First-principles data

Q: What does PBE+D3(BJ) give for MoWS4 (P-3m1)?
A: The enthalpy of formation is -0.99 eV/atom.

Q: What does EAM (force field) give for AuCu2 (P-3m1, trigonal) (-3% uniaxial deformation along [0001])?
A: The lowest optical phonon frequency at Γ (imaginary shown as negative) is 89.31 1/cm.

Task: estimate the DFT-PBEsol result for BaAl2HfO6 (Imm2, orthorhombic).
Answer: calculated lowest direct bandgap 3.894 eV

Task: estimate the PBE+D3(BJ) result for Mo4S6SeTe (Pm, monoclinic) (under 2 GPa pressure).
Answer: V/N 17.7 Å³/atom

Task: estimate the optB88-vdW result for GeBrI (P3m1, trigonal).
Answer: calculated band-gap energy 2.18 eV

Task: estimate the DFT-PBEsol result for In3Al3P4As2 (Cm, monoclinic) (+1.6% biaxial strain parallel to (010), zero out-of-plane strain).
Answer: mean NN distance 2.453 Å, smallest first-neighbour distance of phosphorus 2.387 Å and d_max from P to its first coordination shell 2.607 Å

Q: What does DFT-PBE give for SnSiO4 (P2, monoclinic)?
A: The calculated lowest direct bandgap is 2.649 eV.

Task: estimate the MACE-MPA-0 (machine-learned potential) result for GeSi11 (Cm, monoclinic).
Answer: Hill shear modulus 52.11 GPa and VRH Young's modulus 129.8 GPa

Task: estimate the PET-OMAD-S+D3(BJ) (machine-learned potential) result for In3GaTe2Se2 (P3m1, trigonal) (remark: without LO-TO splitting).
Answer: highest Γ-point phonon frequency 248 1/cm

Task: estimate the DFT-HSE06 result for MgAl2SnO6 (P-3m1) (-1% biaxial strain in the (0001) plane).
Answer: calculated band-gap energy 1.39 eV

Task: estimate the DFT (LDA) result for a freestanding sheet of WReSe4 (+1.2% equibiaxial in-plane strain).
Answer: D(E) averaged from about 0.2 eV below to about 0.2 eV above EF 0.373 states/eV per atom

Q: What does HSE06@PBE give for anti-Ruddlesden-Popper Sr4P2O (I4/mmm) (+3% biaxial strain in the (001) plane)?
A: The calculated lowest direct bandgap is 2.089 eV.

Task: estimate the DFT-PBE result for La5YO9 (R3, rhombohedral).
Answer: calculated band-gap energy 3.94 eV

Q: What does MACE-MPA-0 (machine-learned potential) give for In2NP (P-4m2, tetragonal)?
A: The lowest optical phonon frequency at Γ (imaginary shown as negative) is 77.81 1/cm.

Q: What does DFT-PBEsol give for Fe6CoPdNi2 (P4mm) (+3% uniaxial strain along [100], other dimensions held)?
A: The D(E) averaged from about 0.2 eV below to about 0.2 eV above EF is 0.935 states/eV per atom, the electron spin polarization in an energy window around EF is -55.29 %, the largest single-site spin moment (m_max) is 2.832 μB and the tension-positive uniaxial stress is 6.993 GPa.

Task: estimate the PET-OMat-S (machine-learned potential) result for In2GaPSb2 (P3m1).
Answer: elastic tensor component C44 19.80 GPa, isotropic Poisson ratio (VRH) 0.278, estimated Vickers hardness (empirical correlation) 3.451 GPa, polycrystalline longitudinal sound velocity 3.803 km/s, speed of sound (shear waves, polycrystal) 2.110 km/s and Debye characteristic temperature from elastic data 222.9 K

Task: estimate the DFT-r2SCAN result for InAlO3 (P6_3/mmc, hexagonal).
Answer: calculated lowest direct bandgap 3.305 eV

Task: estimate the SevenNet-0 (machine-learned potential) result for fcc Ca (Fm-3m, cubic) (-3% uniaxial deformation along [001]).
Answer: V/N 41.9 Å³/atom
Experiment gives unstrained Ca (Fm-3m) a volume of 43.93 Å³/atom (298 K, diffraction).

Q: What does PET-OMat-S (machine-learned potential) give for TiSi2O6 (C222, orthorhombic)?
A: The V/N is 16.0 Å³/atom.

Q: What does PET-OMat-S (machine-learned potential) give for ScTaPd6 (P4/mmm, tetragonal)?
A: The enthalpy of formation is -0.68 eV/atom.

Task: estimate the GFN1-xTB (tight binding) result for a sheet of BN (+1.5% biaxial strain in its plane) (remark: without LO-TO splitting).
Answer: highest Γ-point phonon frequency 1167 1/cm

Task: estimate the DFT-PBE result for CaMnFeP2 (I-4m2, tetragonal) (+2% (001) biaxial strain).
Answer: V/N 15.1 Å³/atom

Q: What does SevenNet-l3i5 (machine-learned potential) give for InGaScAlS6 (R3, rhombohedral)?
A: The V/N is 20.0 Å³/atom.

Task: estimate the rev-vdW-DF2 result for Pt2SSe3 (P2_1/m, monoclinic).
Answer: enthalpy of formation -0.40 eV/atom